DFT results

PBE+D3(BJ) run on ZnPbO2 in P4/nmm, (001) biaxial strain, ε∥ = +3%, ε⊥ = 0 finished: hole effective mass (harmonic mean over directions) = 0.775 m₀
PBE+U run on Eu2Na4GeAs4 in Cc finished: maximum site-projected spin moment = 6.750 μB
PBEsol run on ordered Ga0.5Al1.5O3 in R3, ε_[11-20] = -1%, uniaxial finished: calculated minimum vertical band gap = 4.876 eV [observed: Ga0.5Al1.5O3 (alloy, R-3c): band gap = 7.88 eV (film, XPS energy-loss onset)]
rev-vdW-DF2 run on Sn2VS6 in P-3m1, ε_[0001] = -1.5%, uniaxial finished: electronic density of states near the Fermi level (within about 0.2 eV) = 0.340 states/eV per atom, spin polarization ratio near the Fermi energy = 82.71 %, maximum site-projected spin moment = 1.169 μB, strain energy per atom = 0.683 meV atom⁻¹, longitudinal stress in uniaxial tension (+) or compression (−) = -0.462 GPa
PBEsol run on AuSr2SbS4 in Pmmm, P = 1.5 GPa finished: a-axis length = 4.058 Å, unit-cell parameter b = 5.574 Å, c-axis length = 8.182 Å, D_calc = 5.583 g/cm³, average nearest-neighbor distance = 2.786 Å, average Sr-site bond length (6 nearest neighbors) = 2.853 Å
PET-OMat-S (machine-learned potential) run on PdNiGeSi in Pm finished: cell volume per atom = 14.3 Å³ per atom
PBE run on PbMgO3 in R3c finished: wavenumber of the lowest-lying optical phonon at the Brillouin zone centre (negative if imaginary) = 125.1 1/cm
r2SCAN run on V5CN4 in R-3m, +2% biaxial strain in the (11-20) plane finished: c-axis length = 36.32 Å, D_calc = 6.012 g/cm³, average nearest-neighbor distance = 2.050 Å, minimum first-shell coordination distance d_min of N = 2.054 Å, largest N–ligand distance in the first coordination shell = 2.185 Å, out-of-plane strain normal to (11-20) = -1.349 %